Simulation summary

crystal	symmetry	case	theory	remark	result	experiment
theta-Al2O3	C2/m	+1.6% uniaxial strain along [100]	HSE06	-	calculated minimum direct energy gap 6.806 eV	unstrained Al2O3 (α, R-3c): band gap = 8.7 eV (single crystal)
Cd$_2$InAl$_3$O$_8$	R$\bar{3}$m, rhombohedral	-	GW (G₀W₀@HSE06)	-	calculated minimum direct energy gap 4.369 eV	-
rhombohedral sulfur	-	-	HISS	-	calculated minimum direct energy gap 3.984 eV	-
CuNbO$_3$	C2/m, monoclinic	under biaxial strain of +2.4% in the (001) plane	HSE06	-	calculated minimum direct energy gap 2.144 eV	unstrained CuNbO3 (C2/m): smallest direct gap = 2.09 eV (powder, diffuse reflectance)
Si$_3$Ge$_2$Sn	I$\bar{4}$m2, tetragonal	P = 1 GPa	HSE06	-	calculated minimum direct energy gap 0.775 eV	-
IrSnS	P2$_1$/c, monoclinic	-	HSE06	-	calculated minimum direct energy gap 1.491 eV; directional harmonic mean hole mass ⟨1/m$_h$*⟩⁻¹ 0.369 m0	-
ordered Ga$_{0.25}$Al$_{0.75}$As	P$\bar{4}$3m, cubic	under biaxial strain of +1.5% in the (001) plane	HSE06	-	calculated minimum direct energy gap 1.933 eV	unstrained Ga0.25Al0.75As (alloy, F-43m): smallest direct gap = 2.42 eV (300 K, Schottky barrier photoresponse)
sodium thioarsenate	I$\bar{4}$3m, cubic	-	MGGAC	-	calculated minimum direct energy gap 2.589 eV	-
Zn$_2$SnS$_4$	I$\bar{4}$, tetragonal	using the Zn$_2$SnSe$_4$ cell parameters	RS-DDH	-	calculated minimum direct energy gap 2.524 eV	-
ZnGa2GeN4	Pmm2	on the lattice of ZnGa2SnN4	PBE0	-	calculated minimum direct energy gap 2.091 eV	unstrained ZnGa2GeN4 (alloy, P63mc): band gap = 3.02 eV
MgHgZn$_2$S$_4$	R3m, rhombohedral	-	DD-RSH-CAM	-	calculated minimum direct energy gap 2.466 eV	-
CaTaNO2	P4mm	-	HSE06	doubtful: two programs disagree under PBEsol	calculated minimum direct energy gap 3.544 eV	CaTaNO2 (perovskite, Pnma): band gap = 2.4 eV
beta-selenium dioxide	Pmc2$_1$, orthorhombic	under biaxial strain of +1.6% in the (001) plane	HSE06+D3(BJ)	-	calculated minimum direct energy gap 5.405 eV; energy relative to the unstrained structure 2.116 meV per atom; average in-plane stress (tensile positive) 1.466 GPa	-
BClBrI	P2$_1$/m, monoclinic	P = 3 GPa	SCAN+rVV10	-	calculated minimum direct energy gap 3.254 eV	-
CdMgSTe	Pmm2, orthorhombic	-	LDA	-	calculated minimum direct energy gap 0.907 eV	-
SbP$_3$	R3, rhombohedral	-	TASK	-	calculated minimum direct energy gap 1.329 eV	-
AuCd$_2$AlSe$_4$	I$\bar{4}$2m, tetragonal	-	MN15	-	calculated minimum direct energy gap 2.547 eV	-
ordered Ga$_{0.5}$Al$_{0.5}$Sb	R3m, rhombohedral	P = 2 GPa	vdW-DF3-opt2	-	calculated minimum direct energy gap 0.311 eV	-
PoGa$_2$S$_4$	I4/m, tetragonal	-	HSE06	-	calculated minimum direct energy gap 2.896 eV	-
HfSnO$_4$	Pmn2$_1$, orthorhombic	-	HSE06	-	calculated minimum direct energy gap 2.833 eV	-
Be$_2$Zn$_2$STe$_3$	Pmm2, orthorhombic	-	BLYP+D4	-	calculated minimum direct energy gap 1.659 eV	-
Cu2HgSnTe4	I-42m	+0.75% biaxial strain in the (001) plane	r2SCAN0	-	calculated minimum direct energy gap 1.246 eV; energy relative to the unstrained structure 0.715 meV per atom; average in-plane stress (tensile positive) 0.510 GPa	-
AlB6N4P3	R3m	-	GFN1-xTB (tight binding)	-	calculated minimum direct energy gap 0.256 eV	-
YIn$_3$O$_6$	R3, rhombohedral	-	HSE06	-	calculated minimum direct energy gap 3.590 eV	-